Simulation summary

revTPSS run on VO in R-3m, started as R-3m finished: E_f = -1.70 eV per atom [observed: VO (Fm-3m): formation enthalpy -100 kcal/mol, or -2.17 eV/atom (298 K)]
evGW@r2SCAN run on NaLiZnS2 in P3m1 finished: calculated band gap E_g = 4.26 eV [observed: NaLiZnS2 (alloy, P-3m1): band gap 3.41 eV (UV-Vis transmission)]
HSE06 run on La2AsPO8 in I-4, +2% uniaxial strain along [100], other dimensions held finished: calculated band gap E_g = 6.34 eV
mBEEF run on ScAgSe2 in P-3m1, +0.75% biaxial strain in the (10-10) plane finished: hole effective mass (harmonic mean over directions) = 0.311 mₑ, energy difference ΔE with respect to the unstrained lattice = -0.402 meV/atom, mean biaxial stress (tension positive) = -0.107 GPa
r2SCAN run on NiGaO3 in P63/mmc, on the lattice of MnGaO3 finished: average DOS within approximately ±0.2 eV of the Fermi level = 0.264 states/eV per atom, spin polarisation in the vicinity of the Fermi level = 100 %, largest local spin magnetic moment μ_spin = 1.073 μ_B
r2SCAN run on Pb3Zn4S5Se2 in R3m finished: E_f = -0.68 eV per atom
LDA run on C10H5Cl2NO2 in #2, at 2 GPa finished: calculated minimum vertical band gap = 2.661 eV
HSE06 run on HgAl2Te4 in P-42m finished: cell volume per atom = 32.7 Å^3/atom
GW (G0W0 from HSE06) run on Ge2H8N2 in #14, at 2 GPa finished: calculated minimum vertical band gap = 5.297 eV
r2SCAN run on SrSc2S3O in Cmc21, +0.75% biaxial strain in the (001) plane finished: cell volume per atom = 19.8 Å^3/atom
PBEsol run on Cd2LaRh in #63, in the unit cell of Mg2LaRh finished: average DOS within approximately ±0.2 eV of the Fermi level = 0.571 states/eV per atom
SCAN run on SiPd2 in #139 finished: average DOS within approximately ±0.2 eV of the Fermi level = 0.333 states/eV per atom
PET-OMat-S (machine-learned potential) run on ScTi4Ga5 in #123 finished: bulk elastic modulus = 103 GPa
PBEsol run on LaY2RhPd2Sn3 in #38 finished: spectral reflectance at 589 nm = 47.61 %, real part of the complex refractive index at 589 nm = 3.531, absorption index k at 589 nm = 2.535, real part of the complex refractive index at 193 nm = 1.136, absorption index k at 193 nm = 2.048
r2SCAN run on CoCu3 in #63, magnetic configuration: parallel finished: calculated band gap E_g = 0.00 eV
GFN1-xTB (tight binding) run on W5Se2 in #139 (remark: doubtful: it relaxed to a cell whose proportions differ from the given one's by over 8%) finished: bulk elastic modulus = 81 GPa
r2SCAN+rVV10 run on SnZr2Se3Te3 in #156 finished: cell volume per atom = 28.5 Å^3/atom
HSE06 run on YPdAs2 in #129 finished: cell volume per atom = 19.5 Å^3/atom
r2SCAN run on cobalt in #213, (110) biaxial strain, ε = -1.5% finished: net magnetic moment μ = 1.80 μB per atom [observed: unstrained Co (phase not stated): saturation moment per atom 1.72 μB (at absolute zero)]
HSE12s run on Pb3Mg3S2Se4 in #164 finished: calculated band gap E_g = 0.86 eV
AM05 run on Pd3InSn2Sb6 in #148 (remark: doubtful: it includes the strain energy of another functional's geometry) finished: E_f = -0.22 eV per atom
PET-OMat-S (machine-learned potential) run on Hf3Zr3PtCu in #146 finished: bulk elastic modulus = 114 GPa
LDA run on Ti4AuAsN2 in #187 (remark: doubtful: it includes the strain energy of another functional's geometry) finished: E_f = -1.43 eV per atom
HISS run on Ta5Re3 in P4/mmm finished: calculated band gap E_g = 0.00 eV
HSE06+D3(BJ) run on PtN2O2 in #166, -2.4% uniaxial strain parallel to [1-100] finished: strong-absorption onset (α = 10 μm⁻¹) = 3.929 eV, spectral reflectance at 589 nm = 14.27 %, real part of the complex refractive index at 589 nm = 2.214, absorption index k at 589 nm = 0.000, real part of the complex refractive index at 193 nm = 1.696, absorption index k at 193 nm = 1.616
vdW-DF-C09 run on Ni3Ir in #71 finished: average DOS within approximately ±0.2 eV of the Fermi level = 1.817 states/eV per atom, average v_F = 1.953 10⁵ m/s
PBEsol+SOC run on iron in #225, +1.5% uniaxial strain parallel to [111] finished: average DOS within approximately ±0.2 eV of the Fermi level = 1.662 states/eV per atom, max. abs. orbital moment on a single atom = 0.010 μ_B
r2SCAN run on HgCd2SSe2 in #8 finished: effective mass of electrons = 0.06 mₑ
PBEsol run on SnZn4Se5 in #139, at 15 GPa finished: average DOS within approximately ±0.2 eV of the Fermi level = 0.200 states/eV per atom
PBEsol run on TaRuFe2 in #123 finished: cell volume per atom = 12.9 Å^3/atom
PBEsol run on MgHgSi2P4 in #82 finished: E_f = -0.27 eV per atom
PBEsol run on Sc2In3Al2N7 in I4mm finished: cell volume per atom = 11.1 Å^3/atom